Calculated properties

r²SCAN gives gadolinium hexaboride (GdB6) (space group Pm-3m) a total magnetic moment per atom of 0.99 Bohr magnetons per atom.
r²SCAN predicts that C3Sn2Zr (space group Imm2) has an enthalpy of formation of 0.38 eV atom⁻¹.
PET-OMat-S (machine-learned potential) gives Cu2MgSnTe4 (space group I-42m) an enthalpy of formation of -0.32 eV atom⁻¹.
r²SCAN predicts that Ca2EuZn2 (space group Cmmm) has a frequency of the lowest Γ-point optical mode (negative values denote imaginary frequencies) of 58.77 cm^-1.
PBEsol gives As2BaBe2 (space group I4/mmm) an enthalpy of formation of -0.65 eV atom⁻¹.
PBEsol gives alpha-NaFeO2-type HfN2Sr (space group R-3m) a volume of 14.0 Å3/atom.
MS-B86bl gives AlNbNi2 (space group P4/mmm) a calculated band gap of 0.00 eV. Experiment gives AlNbNi2 (Fm-3m) a band gap of 0 eV (a metal, no gap).
r²SCAN gives La2O6PbSn (space group R3) an enthalpy of formation of -2.59 eV atom⁻¹.
PBEsol predicts that SrAl4S7 (space group C2/c) (+2% uniaxial strain along [010]) has a strain energy E_s of 1.524 meV atom⁻¹ and an applied uniaxial stress (σ > 0 for tension) of 1.018 GPa.
HSE06+D3(BJ) predicts that InS3Sc (space group Cmc2_1) has a frequency of the lowest Γ-point optical mode (negative values denote imaginary frequencies) of 45.84 cm^-1.
rev-vdW-DF2 gives LiGaS2 (space group I-42d) a directionally averaged hole effective mass (harmonic mean) of 0.585 m_e, a Hill shear modulus of 21.50 GPa, a Young's modulus (Voigt–Reuss–Hill average) of 55.64 GPa, a C11 of 62.64 GPa and a C12 of 29.57 GPa.
r²SCAN gives CrGaRu2 (space group Fm-3m) (on the lattice of CrMn2Ga) (remark: doubtful) a frequency of the lowest Γ-point optical mode (negative values denote imaginary frequencies) of 165.9 cm^-1.